## Al5Ni (P2/m)
DFT (PBEsol) results
volume: 14.6 Å³ per atom

## cubic cadmium selenide (110) (F-43m), 13.1-Å-thick slab
DFT (LDA) results
surface energy: 0.49 J/m²

## Al2As3Ga2P (Pm), silicon substituting for arsenic (site 3 of 3), Si doping level: 8.33%
DFT (PBEsol) results
lattice constant a: 6.554 Å
lattice constant b: 3.933 Å
lattice constant c: 6.864 Å
mean distance from the doped site to its 4 nearest neighbours: 2.400 Å
change in volume per atom: -0.123 %

## MgO4Zn3 (I-42m), neutral magnesium-on-zinc antisite defect (site 1 of 2), +2.4% biaxial strain in the (001) plane, 32-atom supercell
HSE06@PBE results
computed widest gap near the Fermi level: 3.151 eV
computed gap between filled and empty levels: 3.151 eV
lab value: Mg0.25Zn0.75O (alloy, wurtzite, P63mc): band gap = 3.8 eV (film, 300 K, optical absorption)

## Bi3SSbSeTe4, neutral antimony-on-bismuth antisite defect (next to 1 Se and 5 Te) in a sheet, supercell of 20 atoms
hybrid DFT (HSE06) results
remark: doubtful
electron affinity: 4.25 eV

## NbSi4Ti (110) (F222), 8.3-Å-thick slab
RPBE results
work function: 4.01 eV

## GaNi2Sb (100) (Pmn2_1), 7.3-Å-thick slab
DFT (PBEsol) results
mean distance to the nearest neighbour: 2.407 Å
distance between the film's outermost nuclei: 6.596 Å
shortest distance between two atoms: 2.366 Å

## C5Si4Sn (Imm2)
DFT (PBE) results
volume: 11.5 Å³ per atom

## Ge5Mn6SnY (P-6m2)
MACE-MPA-0 (machine-learned potential) results
volume: 15.3 Å³ per atom

## ClCu3S3Te (R3m), neutral chlorine vacancy, supercell of 32 atoms
DFT (r2SCAN) results
mean outward shift of the defect site's first shell of neighbours: 0.284 Å
largest shift of a host atom: 0.297 Å

## L12 MnNi3 (111), 8.2-Å-thick slab
DFT (PBE) results
net magnetic moment: 1.35 μB per atom

## niobium mononitride (NbN) (I4_1md), (110)-oriented surface, 13.4-Å-thick slab
DFT (r2SCAN) results
mean distance to the nearest neighbour: 2.169 Å
distance between the film's outermost nuclei: 12.19 Å
shortest distance between two atoms: 2.112 Å

## B20 manganese monosilicide (001) (P2_13), 8.9-Å-thick slab
DFT (LDA) results
work function: 4.57 eV

## Au5CuSn6 (R-3)
LAK results
density of states within about 0.4 eV of the Fermi level: 0.338 states/eV per atom

## pentalithium aluminate (Li5AlO4) (Pmmn), (010)-oriented surface, 9.6-Å-thick slab
DFT (r2SCAN) results
surface energy: 1.15 J/m²

## Cd5S3SeTe (11-20) (R3m), 8.5-Å-thick slab
DFT (PBE) results
electron affinity: 4.17 eV

## AlN2W (Cm)
optB88-vdW results
density of states within about 0.4 eV of the Fermi level: 0.201 states/eV per atom

## BST50 (BaSrTi2O6) (Imm2), neutral titanium vacancy, 30-atom supercell, referenced to the pure elements
DFT (PBE) results
formation energy: 14.26 eV

## K2TiF6 (P-3), neutral Ti interstitial, 27-atom cell, from the pure elements
DFT (PBE) results
formation energy: 1.14 eV

## B1 thorium monoarsenide
SCAN results
density of states within about 0.4 eV of the Fermi level: 0.548 states/eV per atom

## Mg2N4SiSn (I-4), neutral magnesium-on-silicon antisite defect, supercell of 32 atoms
DFT (PBEsol) results
net spin moment of the cell: 1.999 μB
largest spin moment on one atom: 0.236 μB

## AlInO3 (P6_3/mmc), neutral oxygen vacancy (3-fold site), supercell of 30 atoms
DFT (PBEsol) results
mean outward shift of the defect site's first shell of neighbours: 0.006 Å
largest shift of a host atom: 0.040 Å

## VGe3 (Pm-3n), Hf substituting for V, 25% Hf
DFT (PBE) results
density of states within about 0.4 eV of the Fermi level: 0.662 states/eV per atom
spin polarisation near the Fermi level: -0.42 %
net spin moment of the cell: 5.718 μB
largest spin moment on one atom: 1.681 μB

## Hf3S8Zr (P2/m)
rev-vdW-DF2 results
computed smallest direct gap: 0.945 eV